Simulation summary

When Sn (Fm-3m) is calculated with DFT-LDA (remark: doubtful: the k-mesh, or the interpolation on it, may be too coarse), the volume is 26.1 Å³ per atom. Experimentally, Sn (I41/amd) has a volume of 27.06 Å³/atom (298 K, diffraction).